Computed values

BaCO3 (space group R3m)
functional: GGA-PBE
volume: 16 Å³/atom
experiment: BaCO3 (Pnma): volume = 15.19 Å³/atom (diffraction)

CsCu2Cl3 (space group Cmcm)
functional: WC
remark: doubtful: it relaxed to a cell whose proportions differ from the given one's by over 8%
volume: 25 Å³/atom
experiment: volume = 26.35 Å³/atom (diffraction)

ordered Ge0.5Si0.5O2 (space group P-42_1m), biaxially strained by +2.4% in the (100) plane
functional: rigid-ion Morse (force field)
volume: 9 Å³/atom

CoTiF6 (space group Fm-3m), biaxially strained by -3% in the (001) plane
functional: GGA-PBEsol
remark: not the ground state
volume: 14 Å³/atom

ordered Na2Mo0.5W0.5O4 (space group F-43m)
functional: GGA-PBEsol
volume: 13 Å³/atom

WTi2VO8 (space group Pmmm), under uniaxial strain of -0.5% in the [100] direction
functional: GGA-PBE
volume: 11 Å³/atom

KCuH2O2 (space group Pm)
functional: GGA-PBEsol
volume: 12 Å³/atom

SiO2 (space group P6_222), pressurized to 4 GPa
functional: Vashishta (force field)
volume: 12 Å³/atom
experiment: SiO2 (P6222) at ambient pressure: volume = 13.23 Å³/atom (diffraction)